Relaxed structures from a DFT study of Y on Al's site in MgAl2O4 (Fd-3m)

They can include metastable forms and reference structures, such as a clean host or a free molecule. Learned potentials proposed many of the starting structures, and made any amorphous part.

A periodic cell (Al23Mg12O48Y), relaxed in r2SCAN with forces of up to 0.21 eV/Å left:
84
Lattice="-8.0847 -4.0424 4.0424 -4.0424 4.0424 8.0847 -4.0424 8.0847 -4.0424" pbc="T T T"
Al -3.987 6.141 -1.937
O -5.925 6.161 -1.926
O -9.939 3.967 -0.128
O -4.165 6.209 -0.05
O -5.979 7.96 -0.111
Al -2.02 2.021 0.003
Al -8.041 4.041 -0.043
O -7.957 5.915 0.047
Al -6.061 6.063 -0.001
O -3.927 1.904 0.115
O -6.143 4.167 0.108
Mg -7.077 1.01 1.014
Mg -11.157 4.986 0.967
Mg -7.071 9.106 0.974
O -3.933 0.1 1.913
O -2.135 1.91 1.915
O -7.956 4.113 1.854
Al -8.136 5.984 1.934
O -6.199 5.963 1.925
O -8.278 7.885 1.879
Al -2.024 -0.002 2.023
O -10.156 1.97 1.969
Al -4.04 2.018 2.019
Al -6.056 4.043 2.016
Al -10.029 0.057 2.093
O -5.944 2.131 2.126
O -4.147 3.936 2.127
O -10.051 6.111 2.072
O -8.154 -0.111 2.166
O -12.251 3.969 2.186
Mg -5.056 -1.013 3.036
Mg -5.015 7.061 3.029
Mg -9.05 3.095 3.074
O -8.282 5.912 3.841
O -10.244 7.885 3.846
O -8.204 -1.936 3.919
O -4.153 2.137 3.923
O -5.944 3.925 3.929
O -9.958 -0.112 3.969
Al -8.083 -0.002 4.041
Al -6.06 2.016 4.039
Al -4.034 4.042 4.036
Al -10.189 5.984 3.987
Y -8.081 8.083 4.042
O -6.208 0.107 4.115
Al -12.166 4.041 4.083
O -7.961 1.932 4.163
O -10.269 4.113 4.167
O -12.076 5.916 4.166
O -5.919 8.281 4.238
O -7.884 10.252 4.241
Mg -11.11 1.01 5.048
Mg -7.064 5.013 5.06
Mg -11.149 9.106 5.053
O -8.009 0.109 5.916
O -3.929 4.155 5.945
O -10.198 5.964 5.924
Al -6.133 -0.06 5.991
O -6.158 1.884 5.966
O -12.016 4.166 5.981
Al -8.085 2.018 6.064
Al -10.109 4.042 6.067
Al -12.124 6.061 6.062
O -12.235 7.958 6.144
O -9.998 2.131 6.179
O -8.195 3.927 6.181
O -14.05 6.162 6.199
O -5.965 6.197 6.16
O -7.884 8.283 6.207
Mg -9.088 -1.012 7.068
Mg -5.058 3.066 7.066
Mg -9.094 7.061 7.109
O -8.201 2.136 7.971
O -9.996 3.938 7.976
O -12.174 6.21 7.958
Al -10.105 2.02 8.083
Al -8.087 4.041 8.09
Al -14.061 6.138 8.137
O -10.211 0.101 8.191
O -12.008 1.904 8.196
O -6.178 4.154 8.194
O -10.21 1.909 9.988
Al -10.1 -0.002 10.1
Al -12.124 2.022 10.102

A periodic cell (Al23Mg12O48Y, charge +2), relaxed in r2SCAN with forces of up to 0.26 eV/Å left:
84
Lattice="-8.0847 -4.0424 4.0424 -4.0424 4.0424 8.0847 -4.0424 8.0847 -4.0424" pbc="T T T"
Al -6.051 8.052 -2.023
O -5.879 6.111 -1.943
Al -3.962 6.171 -1.927
O -3.822 4.224 -1.734
O -9.963 4.017 -0.112
O -4.124 6.206 -0.052
O -5.942 7.91 -0.132
Al -8.071 4.043 -0.012
Al -6.036 6.011 -0.003
Al -2.013 1.986 0.065
O -6.186 4.109 0.104
O -7.933 5.974 0.148
O -3.905 1.879 0.16
Mg -6.89 9.206 0.89
Mg -7.11 1.016 1.01
Mg -11.113 5.079 0.998
O -10.138 1.815 1.823
O -3.916 0.055 1.926
O -7.97 4.069 1.881
O -6.12 5.817 1.907
O -2.128 1.864 1.963
Al -6.044 3.958 2.021
Al -7.996 5.918 2.037
O -8.237 -0.089 2.148
Al -4.035 1.97 2.056
O -5.947 2.075 2.147
O -9.906 6.27 2.055
O -4.146 3.882 2.154
O -12.197 3.967 2.166
Al -10.086 0.024 2.328
O -7.449 7.991 2.324
Mg -4.93 6.959 2.851
Mg -9.079 3.005 3.03
Mg -5.051 -1.017 3.068
O -6.372 8.168 3.398
O -10.394 7.9 3.824
O -8.206 -1.911 3.925
O -8.28 5.95 3.871
O -4.157 2.1 3.963
O -5.949 3.89 3.951
Al -10.201 5.953 3.964
O -9.959 -0.13 4.086
Al -8.092 0 4.051
Al -6.054 2.002 4.063
Al -12.147 4.042 4.066
Al -4.052 4.041 4.052
O -10.248 4.114 4.113
O -12.076 5.921 4.126
O -6.188 0.09 4.196
O -7.965 1.911 4.166
O -7.912 10.222 4.236
Y -8.377 8.088 4.335
Mg -11.138 0.991 5.108
Mg -7.052 5.017 5.058
Mg -11.237 9.178 5.072
O -8.128 0.13 5.918
O -11.994 4.213 5.946
O -3.948 4.195 5.949
O -10.183 6.015 5.881
Al -6.37 -0.025 6.044
O -6.162 1.834 6
Al -12.123 6.113 6.037
Al -8.148 2.056 6.058
Al -10.103 4.074 6.052
O -14.033 6.308 6.125
O -10.045 2.178 6.171
O -8.199 3.944 6.171
O -5.998 6.25 6.163
O -12.23 8.015 6.188
Mg -9.148 -0.991 7.098
Mg -5.058 3.07 7.052
Mg -9.112 6.989 7.196
O -8.242 2.162 7.95
O -12.276 6.152 7.934
O -10.009 3.988 7.961
Al -14.163 6.213 7.999
Al -10.138 2.073 8.078
Al -8.095 4.042 8.097
O -10.238 0.16 8.191
O -12.044 1.939 8.203
O -6.17 4.141 8.2
O -10.232 1.966 9.99
Al -10.103 0.084 10.089
Al -12.148 2.041 10.099

A periodic cell (Al23Mg12O48Y, charge -2), relaxed in r2SCAN with forces of up to 0.19 eV/Å left:
84
Lattice="-8.0847 -4.0424 4.0424 -4.0424 4.0424 8.0847 -4.0424 8.0847 -4.0424" pbc="T T T"
Al -6.068 8.085 -1.996
O -5.926 6.197 -1.898
Al -3.947 6.172 -1.912
O -3.767 4.328 -1.817
O -9.886 3.998 -0.152
Al -7.993 4.042 -0.084
O -6.009 7.976 -0.081
Al -2.001 2.018 0.005
O -7.936 5.898 0.019
Al -6.053 6.062 -0.003
O -4.172 6.229 -0.022
O -3.917 1.912 0.113
O -6.099 4.149 0.076
Mg -11.177 4.913 0.94
Mg -7.077 1.018 1.009
Mg -7.104 9.094 1.068
O -7.923 4.085 1.806
O -8.336 7.804 1.824
O -3.934 0.111 1.911
O -2.131 1.912 1.918
O -6.18 5.928 1.89
Al -8.159 5.955 1.908
O -10.092 2.036 2.028
Al -4.031 2.022 2.021
Al -6.039 4.043 1.994
O -10.102 6.058 2.014
Al -10.007 0.096 2.11
O -5.932 2.132 2.126
O -4.13 3.932 2.133
O -8.124 -0.112 2.185
O -12.27 3.997 2.23
Mg -5.043 -1.015 3.045
Mg -9.012 3.176 3.106
Mg -5.111 7.073 3.078
O -8.371 5.802 3.75
O -10.293 7.801 3.782
O -8.181 -1.939 3.937
O -4.145 2.135 3.931
O -5.946 3.938 3.927
O -9.933 -0.112 3.992
Al -8.073 0.001 4.045
Al -6.061 2.029 4.041
Al -4.037 4.045 4.047
Al -10.212 5.954 3.955
O -6.212 0.118 4.098
Al -12.2 4.041 4.124
Y -8.063 8.065 4.05
O -7.964 1.942 4.154
O -10.311 4.085 4.195
O -12.1 5.897 4.18
O -7.793 10.343 4.322
Mg -11.108 1.019 5.041
Mg -7.08 5.116 5.035
Mg -11.047 9.093 5.011
O -8.019 0.118 5.904
O -6.183 1.899 5.934
O -10.225 5.929 5.936
Al -6.137 -0.092 5.981
O -12.042 4.149 6.019
O -3.915 4.148 5.957
Al -14.113 8.085 6.049
Al -8.076 2.029 6.057
Al -10.124 4.043 6.078
Al -12.119 6.063 6.063
O -12.198 7.977 6.107
O -9.991 2.132 6.185
O -8.19 3.94 6.17
O -14.015 6.197 6.192
O -5.914 6.186 6.204
Mg -9.042 7.073 7.011
Mg -9.072 -1.014 7.074
Mg -5.027 2.984 7.091
O -12.138 6.231 7.945
O -8.186 2.136 7.972
O -9.984 3.933 7.987
Al -10.095 2.022 8.085
Al -8.07 4.045 8.08
O -10.207 0.111 8.183
O -12.003 1.911 8.2
O -6.16 4.148 8.202
Al -14.028 6.174 8.172
O -13.929 4.335 8.353
O -10.199 1.912 9.986
Al -12.112 2.018 10.116

A periodic cell (Al23Mg12O48Y, charge -2, atomic moments summing to 1.2 μB), relaxed in r2SCAN:
84
Lattice="-8.0847 -4.0424 4.0424 -4.0424 4.0424 8.0847 -4.0424 8.0847 -4.0424" pbc="T T T"
O -5.925 6.176 -1.95
Al -3.941 6.174 -1.945
O -3.725 4.38 -1.767
O -9.923 3.988 -0.159
Al -7.999 4.028 -0.11
O -4.195 6.236 -0.053
O -6.027 7.96 -0.123
Al -1.994 2.041 0.009
O -6.095 4.12 0.002
O -7.949 5.896 -0.002
Al -6.052 6.03 -0.049
O -3.908 1.916 0.124
Mg -7.101 1.04 0.989
Mg -11.161 4.95 0.956
Mg -7.098 9.081 1.023
O -7.904 4.062 1.745
O -6.172 5.899 1.818
O -3.934 0.111 1.904
O -2.129 1.914 1.918
Al -8.136 5.947 1.9
O -8.263 7.827 1.912
Al -2.03 -0.003 2.022
Al -4.031 2.026 2.016
O -10.086 2.116 2.031
Al -6.035 4.028 1.955
O -10.111 6.119 2.007
Al -10.125 8.015 1.992
O -5.927 2.125 2.121
O -4.13 3.938 2.122
O -8.089 -0.082 2.221
Al -9.962 0.164 2.155
O -12.276 3.988 2.194
Mg -5.053 -1.002 3.038
Mg -8.976 3.268 3.141
Mg -5.18 7.02 3.125
O -8.444 5.615 3.672
O -4.139 2.143 3.932
O -5.945 3.935 3.924
O -10.205 7.828 3.854
O -8.166 -1.921 3.951
O -9.896 -0.082 4.028
Al -4.047 4.061 4.038
Al -10.218 5.947 3.98
Al -8.036 0.013 4.081
O -6.171 0.136 4.139
Al -6.048 2.043 4.052
Al -12.226 4.028 4.117
O -7.94 1.963 4.177
O -10.372 4.062 4.212
O -12.12 5.897 4.169
Y -7.955 7.868 4.162
O -7.848 10.229 4.269
Mg -11.128 1.04 5.017
Mg -7.089 5.172 5.028
Mg -11.094 9.081 5.019
O -7.978 0.136 5.946
O -10.299 5.899 5.944
O -6.134 1.892 5.983
O -12.115 4.12 6.022
O -3.921 4.16 5.954
Al -8.066 2.043 6.069
Al -10.162 4.028 6.081
Al -12.166 6.03 6.065
O -12.24 7.96 6.091
O -9.997 2.125 6.19
O -8.193 3.934 6.172
O -14.067 6.175 6.193
O -5.885 6.227 6.231
Mg -8.991 7.02 6.936
Mg -9.08 -1.002 7.064
Mg -5.019 3.035 7.098
O -12.17 6.236 7.923
O -8.185 2.143 7.978
O -9.995 3.938 7.987
Al -10.101 2.027 8.086
Al -8.078 4.061 8.069
O -10.213 0.111 8.182
O -11.993 1.916 8.209
O -6.163 4.16 8.196
Al -14.062 6.174 8.176
O -13.883 4.38 8.392
O -10.198 1.914 9.988
Al -10.094 -0.003 10.087
Al -12.108 2.041 10.124

A periodic cell (Al23Mg12O48Y, charge -1, atomic moments summing to 0.6 μB), relaxed in r2SCAN with forces of up to 0.28 eV/Å left:
84
Lattice="-8.0847 -4.0424 4.0424 -4.0424 4.0424 8.0847 -4.0424 8.0847 -4.0424" pbc="T T T"
Al -6.064 8.081 -2.009
O -5.922 6.176 -1.914
Al -3.965 6.15 -1.929
O -9.91 3.983 -0.141
Al -8.015 4.041 -0.063
O -5.992 7.965 -0.098
Al -2.009 2.018 0.001
O -7.945 5.906 0.033
Al -6.055 6.06 -0.003
O -4.167 6.216 -0.038
O -3.92 1.904 0.113
O -6.119 4.156 0.092
Mg -7.075 1.012 1.011
Mg -11.164 4.951 0.953
Mg -7.084 9.098 1.017
O -7.938 4.098 1.831
O -8.304 7.843 1.845
O -3.931 0.105 1.91
O -2.131 1.907 1.914
O -6.187 5.945 1.907
Al -8.145 5.969 1.922
O -10.122 2 1.998
Al -4.033 2.019 2.019
Al -6.046 4.041 2.004
O -10.073 6.082 2.041
Al -10.017 0.074 2.099
O -5.936 2.13 2.124
O -4.136 3.933 2.128
O -8.137 -0.114 2.175
O -12.257 3.979 2.206
Mg -5.047 -1.016 3.037
Mg -9.03 3.131 3.088
Mg -5.059 7.067 3.052
O -8.327 5.852 3.796
O -10.273 7.836 3.812
O -8.191 -1.94 3.926
O -4.146 2.133 3.926
O -5.942 3.929 3.927
O -9.942 -0.114 3.978
Al -8.074 -0.002 4.042
Al -6.057 2.02 4.038
Al -4.032 4.041 4.038
Al -10.197 5.967 3.969
Y -8.07 8.071 4.043
O -6.207 0.11 4.105
Al -12.181 4.037 4.101
O -7.959 1.936 4.158
O -10.289 4.096 4.18
O -12.086 5.902 4.172
O -5.871 8.332 4.273
O -7.831 10.299 4.279
Mg -11.106 1.012 5.042
Mg -7.07 5.057 5.045
Mg -11.096 9.096 5.031
O -8.012 0.11 5.909
O -6.168 1.889 5.949
O -3.92 4.149 5.948
O -10.208 5.945 5.928
Al -6.131 -0.077 5.987
O -12.024 4.156 5.999
Al -8.078 2.019 6.06
Al -10.112 4.04 6.071
Al -12.119 6.061 6.062
O -12.214 7.966 6.125
Al -14.125 8.082 6.051
O -9.992 2.129 6.181
O -8.189 3.93 6.175
O -14.031 6.177 6.195
O -5.939 6.189 6.178
O -7.846 8.322 6.238
Mg -9.078 -1.017 7.07
Mg -5.039 3.025 7.078
Mg -9.068 7.065 7.063
O -12.151 6.22 7.95
O -8.19 2.133 7.971
O -9.988 3.933 7.981
Al -10.097 2.019 8.082
Al -8.077 4.04 8.084
O -10.207 0.104 8.185
O -12.003 1.905 8.196
O -6.168 4.15 8.197
Al -14.04 6.156 8.154
O -10.203 1.908 9.985
Al -12.116 2.018 10.108

A periodic cell (Al23Mg12O48Y, charge +1, atomic moments summing to 0.9 μB), relaxed in r2SCAN with forces of up to 0.16 eV/Å left:
84
Lattice="-8.0847 -4.0424 4.0424 -4.0424 4.0424 8.0847 -4.0424 8.0847 -4.0424" pbc="T T T"
O -5.921 6.163 -1.928
Al -3.986 6.152 -1.939
O -9.938 3.971 -0.13
O -5.978 7.956 -0.111
Al -2.021 2.023 0.004
Al -8.044 4.041 -0.04
O -7.957 5.918 0.047
Al -6.061 6.062 -0.001
O -4.165 6.206 -0.05
O -3.926 1.904 0.113
O -6.145 4.169 0.108
Mg -7.068 1.011 1.014
Mg -11.16 4.993 0.964
Mg -7.066 9.116 0.972
O -3.932 0.102 1.911
O -2.135 1.908 1.916
O -7.954 4.11 1.854
Al -8.137 5.972 1.935
O -6.202 5.962 1.926
O -8.279 7.879 1.879
Al -2.027 0.001 2.019
O -10.158 1.971 1.966
Al -4.039 2.019 2.019
Al -6.053 4.04 2.02
Al -10.021 0.062 2.103
O -5.943 2.133 2.125
O -4.149 3.935 2.13
O -10.05 6.11 2.074
O -8.151 -0.109 2.163
O -12.253 3.971 2.186
Mg -5.055 -1.013 3.027
Mg -5.013 7.051 3.025
Mg -9.047 3.088 3.076
O -8.279 5.915 3.844
O -10.245 7.878 3.844
O -8.206 -1.93 3.918
O -4.153 2.136 3.925
O -5.944 3.922 3.931
O -9.961 -0.109 3.972
Al -8.083 -0.002 4.041
Al -6.059 2.016 4.036
Al -4.035 4.041 4.036
Al -10.188 5.971 3.987
Y -8.082 8.084 4.041
O -6.205 0.105 4.111
Al -12.164 4.041 4.081
O -7.959 1.927 4.165
O -10.269 4.11 4.17
O -12.077 5.918 4.166
O -5.919 8.287 4.24
O -7.886 10.25 4.238
Mg -11.11 1.01 5.056
Mg -7.06 5.013 5.063
Mg -11.152 9.115 5.058
O -8.012 0.106 5.919
O -3.931 4.158 5.946
O -10.197 5.962 5.921
Al -6.142 -0.065 5.981
O -6.155 1.872 5.969
O -12.016 4.168 5.98
Al -8.087 2.016 6.065
Al -10.104 4.039 6.071
Al -12.124 6.062 6.062
O -12.234 7.955 6.146
O -9.999 2.132 6.179
O -8.193 3.923 6.18
O -14.052 6.163 6.203
O -5.968 6.209 6.156
O -7.884 8.287 6.204
Mg -9.096 -1.013 7.068
Mg -5.062 3.067 7.062
Mg -9.099 7.052 7.111
O -8.198 2.136 7.97
O -9.994 3.936 7.975
O -12.174 6.207 7.958
Al -10.104 2.019 8.083
Al -8.087 4.041 8.09
Al -14.062 6.151 8.138
O -10.213 0.103 8.192
O -12.009 1.904 8.197
O -6.178 4.158 8.193
O -10.209 1.908 9.988
Al -10.104 0.001 10.096
Al -12.12 2.023 10.103

A periodic cell (Al51Mg26O104Y), relaxed in r2SCAN:
182
Lattice="12.1271 4.0424 0 4.0424 0 12.1271 0 -12.1271 4.0424" pbc="T T T"
Mg 9.085 1.009 1.015
O 1.909 -2.119 1.922
O 9.987 -2.127 1.912
O 4.152 0.053 1.855
O 12.232 0.132 1.931
Al 2.022 -4.028 2.031
Al 8.083 -2.018 2.019
Al 6.061 -0.007 2.017
Al 12.12 2.029 2.035
O 3.936 -4.142 2.135
O 6.178 -1.914 2.132
O 7.969 -0.107 2.136
O 10.199 2.126 2.135
Mg 7.083 -5.043 3.036
Mg 3.032 -0.999 3.037
Mg 11.106 -1.001 3.025
O 6.185 -8.205 3.937
O 11.997 -5.956 3.907
O 3.928 -5.942 3.932
O 10.195 -4.151 3.904
O 2.133 -4.147 3.94
O 7.974 -1.913 3.931
O 6.174 -0.117 3.929
O 11.989 2.118 3.943
Al 8.091 -8.089 4.043
Al 2.014 -6.061 4.031
Al 10.097 -6.066 4.029
Al 4.043 -4.034 4.042
Al 12.092 -4.03 3.998
Al 6.066 -2.023 4.041
Al 8.08 -0.007 4.048
Al 10.088 2.009 4.045
O 4.153 -10.274 4.097
O 1.856 -7.974 4.09
O 9.998 -7.977 4.149
O 12.232 -2.11 4.139
O 8.19 -6.177 4.151
O 5.955 -3.932 4.155
O 4.154 -2.124 4.153
O 1.849 0.054 4.157
O 9.986 0.103 4.155
O 8.187 1.9 4.166
Mg 0.955 -11.171 4.999
Mg 5.064 -7.064 5.014
Mg 9.107 -3.023 5.042
Mg 13.133 1.016 5.049
Mg 5.062 0.972 5.067
O 3.843 -8.284 5.924
O 8.197 -7.97 5.947
O 10 -6.174 5.942
O 4.162 -3.925 5.949
O 12.181 -3.931 5.89
Al 3.981 -10.193 5.978
O 5.925 -10.212 5.961
Al 1.934 -8.145 5.973
O 1.918 -6.201 5.952
O 5.955 -2.123 5.95
Al 12.124 -2.019 6.049
O 8.188 0.108 5.959
O 9.994 1.902 5.959
O 2.066 -10.06 6.109
Al 10.098 -8.088 6.064
Al 8.095 -6.056 6.061
O 7.986 -4.146 6.149
Al 6.075 -4.033 6.064
Al 4.043 -2.021 6.064
Al 10.106 0 6.064
Al 8.089 2.019 6.079
Al 14.137 4.033 6.064
O 11.994 -8.204 6.183
O 6.171 -5.957 6.2
O 2.13 -1.919 6.178
O 10.218 -1.903 6.168
O 3.923 -0.118 6.179
O 12.024 -0.108 6.169
Mg 7.113 -9.105 7.067
Mg 11.124 -5.056 7.067
Mg 3.024 -5.014 7.061
Mg 7.079 -1.017 7.079
O 3.842 -10.246 7.887
O 1.882 -8.284 7.883
Al 1.932 -10.192 8.026
O 10.183 -8.212 7.981
O 8.035 -5.899 7.971
O 6.236 -4.097 7.971
O 3.931 -1.918 7.976
O 12.025 -1.9 7.963
O 10.226 -0.104 7.973
Y 4.043 -8.084 8.085
Al 12.082 -8.116 8.106
Al 6.153 -5.978 8.144
Al 8.13 -4.011 8.065
Al 10.124 -2.009 8.083
Al 4.042 -0.009 8.086
Al 12.132 0.007 8.08
Al 14.147 2.023 8.087
O 12.178 -6.228 8.199
O 10.028 -3.916 8.189
O 8.223 -2.118 8.185
O 5.952 0.105 8.189
O 14.039 0.117 8.199
O 12.238 1.913 8.197
O 6.205 -7.886 8.287
O 4.244 -5.923 8.283
Mg 9.088 -7.071 9.104
Mg 5.054 -3.043 9.091
Mg 13.1 -3.023 9.103
Mg 9.106 1 9.103
O 12.226 -7.981 10.022
O 14.04 -6.17 9.971
O 8.218 -3.923 9.987
O 10.014 -2.127 9.993
O 4.149 0.1 9.994
O 12.243 0.106 9.992
O 14.034 1.914 9.996
O 6.02 -6.11 10.061
Al 12.117 -6.071 10.109
Al 10.114 -4.04 10.106
Al 8.093 -2.029 10.093
Al 6.063 -0.014 10.097
Al 14.152 0.007 10.111
Al 12.129 2.017 10.108
O 6.167 -9.969 10.219
Al 6.15 -8.025 10.197
O 4.242 -7.886 10.246
Al 4.104 -5.977 10.192
O 10.212 -5.953 10.229
O 12.015 -4.158 10.222
O 6.176 -1.923 10.207
O 14.288 -1.915 10.209
O 7.98 -0.132 10.197
O 10.225 2.126 10.216
O 8.031 -8.196 10.281
O 3.934 -4.096 10.273
Mg 11.105 -9.105 11.128
Mg 11.127 -1.009 11.113
Mg 15.154 3.025 11.113
Mg 3.022 -9.106 11.157
Mg 7.13 -4.999 11.172
O 7.981 -10.017 12.032
O 14.257 -8.195 12.016
O 12.021 -5.951 12.02
O 10.215 -4.15 12.022
O 7.981 -1.934 11.999
O 6.175 -0.129 11.999
O 14.239 -0.103 12.021
O 12.017 2.127 12.022
Al 6.071 -10.109 12.14
O 6.229 -8.196 12.081
Al 10.115 -6.062 12.141
O 3.933 -5.896 12.073
Al 12.121 -4.038 12.127
Al 6.064 -2.021 12.128
Al 14.149 -2.012 12.132
Al 8.098 -0.037 12.092
Al 10.107 2.011 12.123
O 4.157 -10.228 12.239
Al 8.12 -8.097 12.173
Al 4.03 -4.005 12.163
O 14.028 -3.923 12.233
O 12.238 -2.128 12.233
O 10.016 0.103 12.234
O 10.016 -7.976 12.266
O 8.215 -6.172 12.264
O 5.953 -3.913 12.257
O 4.147 -2.109 12.257
Mg 5.056 -7.068 13.136
Mg 13.129 -7.084 13.134
Mg 9.101 -3.026 13.143
O 5.95 -10.23 14.043
O 12.229 -3.928 14.032
Al 4.035 -10.113 14.14
O 8.215 -7.975 14.07
O 10.008 -6.171 14.057
Al 14.134 -4.043 14.133
O 3.913 -8.195 14.228
Al 10.121 -8.085 14.165
Al 8.092 -6.057 14.159
O 14.247 -5.957 14.241
O 12.025 -8.2 14.266
O 6.177 -5.94 14.255
Mg 7.071 -9.102 15.162

A periodic cell (Al23Mg12O48Y), relaxed in HSE06:
84
Lattice="-8.0847 -4.0424 4.0424 -4.0424 4.0424 8.0847 -4.0424 8.0847 -4.0424" pbc="T T T"
Al -6.067 8.08 -2.019
Al -3.987 6.138 -1.94
O -5.924 6.16 -1.926
O -9.939 3.965 -0.128
O -4.165 6.21 -0.054
O -5.979 7.958 -0.112
Al -2.021 2.021 0.001
Al -8.041 4.041 -0.042
Al -6.061 6.062 -0.001
O -3.926 1.903 0.117
O -6.143 4.166 0.11
O -7.958 5.915 0.052
Mg -7.078 1.01 1.014
Mg -11.158 4.985 0.966
Mg -7.072 9.105 0.973
O -3.932 0.102 1.913
O -2.135 1.907 1.914
O -7.956 4.117 1.855
Al -8.136 5.986 1.938
O -6.198 5.963 1.924
O -8.277 7.887 1.891
O -10.156 1.97 1.968
Al -4.04 2.019 2.02
Al -6.056 4.044 2.017
Al -10.031 0.057 2.092
O -5.944 2.132 2.126
O -4.148 3.937 2.127
O -10.051 6.111 2.073
O -8.157 -0.111 2.167
O -12.252 3.965 2.185
Mg -5.055 -1.013 3.036
Mg -5.014 7.061 3.03
Mg -9.049 3.097 3.074
O -8.279 5.926 3.845
O -10.233 7.887 3.847
O -8.206 -1.936 3.918
O -4.153 2.137 3.922
O -5.942 3.925 3.929
O -9.957 -0.112 3.967
Al -8.082 -0.002 4.041
Al -6.059 2.018 4.039
Al -4.033 4.041 4.034
Al -10.186 5.986 3.988
Y -8.082 8.083 4.041
O -6.208 0.108 4.116
Al -12.166 4.041 4.082
O -7.959 1.933 4.165
O -10.269 4.117 4.168
O -12.072 5.915 4.166
O -5.932 8.279 4.236
O -7.886 10.239 4.237
Mg -11.11 1.01 5.046
Mg -7.064 5.012 5.059
Mg -11.151 9.105 5.052
O -8.007 0.108 5.916
O -3.928 4.156 5.943
O -10.199 5.964 5.925
Al -6.132 -0.059 5.991
O -6.159 1.885 5.965
O -12.014 4.166 5.98
Al -8.085 2.018 6.065
Al -10.107 4.044 6.068
Al -12.125 6.062 6.062
O -12.236 7.958 6.145
Al -14.143 8.08 6.057
O -9.998 2.133 6.179
O -8.194 3.925 6.182
O -14.05 6.16 6.199
O -5.963 6.196 6.16
O -7.887 8.279 6.193
Mg -9.087 -1.013 7.069
Mg -5.058 3.068 7.066
Mg -9.093 7.061 7.11
O -8.201 2.137 7.97
O -9.996 3.937 7.976
O -12.177 6.21 7.958
Al -10.104 2.02 8.084
Al -8.089 4.041 8.091
Al -14.064 6.137 8.137
O -10.211 0.102 8.191
O -12.006 1.903 8.197
O -6.181 4.156 8.195
O -10.209 1.907 9.988
Al -12.123 2.021 10.103

A periodic cell (Al23Mg12O48Y, charge -1, net moment 1 μB), relaxed in HSE06 with forces of up to 0.12 eV/Å left:
84
Lattice="-8.0847 -4.0424 4.0424 -4.0424 4.0424 8.0847 -4.0424 8.0847 -4.0424" pbc="T T T"
Al -3.979 6.123 -1.952
Al -6.066 8.07 -2.018
O -5.931 6.161 -1.934
O -9.926 3.976 -0.143
Al -8.024 4.037 -0.073
O -4.184 6.198 -0.057
O -5.996 7.95 -0.115
Al -1.992 2.024 0.016
O -7.959 5.905 0.028
Al -6.063 6.048 -0.015
O -3.91 1.906 0.121
O -6.13 4.153 0.077
Mg -7.093 1.018 1.003
Mg -11.164 4.953 0.961
Mg -7.073 9.097 0.991
O -7.947 4.089 1.809
O -3.93 0.108 1.91
O -2.127 1.906 1.921
O -6.197 5.933 1.881
Al -8.159 5.958 1.913
O -8.265 7.862 1.895
O -10.148 2.006 2.016
Al -4.033 2.022 2.02
Al -6.052 4.042 1.999
O -10.091 6.127 2.014
Al -10.004 0.071 2.106
O -5.934 2.13 2.119
O -4.136 3.937 2.123
O -8.125 -0.108 2.194
O -12.262 3.956 2.189
Mg -5.055 -1.004 3.038
Mg -9.032 3.154 3.104
Mg -5.098 7.043 3.092
O -8.422 5.778 3.761
O -10.204 7.848 3.846
O -8.171 -1.924 3.95
O -4.142 2.143 3.925
O -5.937 3.924 3.922
O -9.933 -0.101 3.99
Al -6.051 2.03 4.042
Al -4.033 4.052 4.036
Al -10.228 5.966 3.959
Al -8.061 0.008 4.06
O -6.189 0.131 4.125
Al -12.192 4.017 4.099
Y -7.978 7.944 4.06
O -7.947 1.947 4.168
O -10.33 4.083 4.183
O -12.1 5.898 4.165
O -7.859 10.203 4.243
Mg -11.107 1.027 5.041
Mg -7.045 5.129 5.004
Mg -11.11 9.088 5.023
O -7.993 0.132 5.928
O -10.217 5.947 5.925
Al -6.11 -0.055 6.009
O -6.143 1.892 5.971
O -12.048 4.145 6.005
O -3.911 4.151 5.951
Al -14.13 8.077 6.044
Al -8.066 2.044 6.061
Al -10.118 4.047 6.068
Al -12.135 6.049 6.063
O -12.227 7.961 6.116
O -9.984 2.14 6.182
O -8.178 3.952 6.164
O -14.047 6.176 6.185
O -5.902 6.18 6.235
O -7.867 8.289 6.209
Mg -9.077 -1.005 7.062
Mg -5.031 3.043 7.083
Mg -9.076 7.046 7.084
O -12.152 6.235 7.938
O -8.183 2.148 7.968
O -9.985 3.945 7.978
Al -10.094 2.029 8.083
Al -8.073 4.052 8.076
O -10.204 0.111 8.181
O -11.989 1.908 8.206
O -6.161 4.15 8.206
Al -14.057 6.162 8.155
O -13.917 4.356 8.322
O -10.196 1.909 9.988
Al -12.106 2.021 10.124
